First-principles data

tetragonal ordered LiInSn0.5Si0.5 (I-42d, No. 122); r2SCAN meta-GGA; cell volume per atom: 23 Å³/atom
hexagonal AgKSe (P-6m2, No. 187); r²SCAN+rVV10; cell volume per atom: 27 Å³/atom; vs lab value: AgKSe (P4/nmm): volume = 25.84 Å³/atom (diffraction)
orthorhombic Au3Rb2 (Immm, No. 71); DFT (PBE); cell volume per atom: 30 Å³/atom; vs lab value: volume = 28.51 Å³/atom (diffraction)
orthorhombic GaTi3B2 (Pmmm, No. 47); DFT (PBE); cell volume per atom: 12 Å³/atom
tetragonal TaTiAlO6 (P4_2nm, No. 102); r2SCAN meta-GGA; cell volume per atom: 10 Å³/atom
tetragonal Cu2GdI5 (I4/m, No. 87); r2SCAN meta-GGA; cell volume per atom: 35 Å³/atom
HfCo6Ge6 (P6/mmm); r2SCAN meta-GGA; cell volume per atom: 13 Å³/atom
rhombohedral RbTaB2O6 (R-3, No. 148); r2SCAN meta-GGA; cell volume per atom: 13 Å³/atom
tetragonal RuNiAs (P4/nmm, No. 129); DFT (PBE); cell volume per atom: 13 Å³/atom
TaFe4Ge2 (R3m); DFT (PBE); cell volume per atom: 13 Å³/atom
rhombohedral Cr3Na4O6 (R-3m, No. 166); r2SCAN meta-GGA; cell volume per atom: 11 Å³/atom
tetragonal GeReF8 (P4/mmm, No. 123); r²SCAN+rVV10; cell volume per atom: 12 Å³/atom
monoclinic cadmium metagermanate (C2/c, No. 15); r2SCAN meta-GGA; cell volume per atom: 13 Å³/atom; vs lab value: volume = 13.41 Å³/atom (diffraction)
tetragonal Al2CoFe (I4/mmm, No. 139); r2SCAN meta-GGA; cell volume per atom: 12 Å³/atom
tetragonal RhLi2F7 (P4_2/m, No. 84); r2SCAN meta-GGA; cell volume per atom: 16 Å³/atom
trigonal vanadium difluoride (P-3m1, No. 164); r²SCAN+U; cell volume per atom: 13 Å³/atom; vs lab value: VF2 (P42/mnm): volume = 12.44 Å³/atom (diffraction)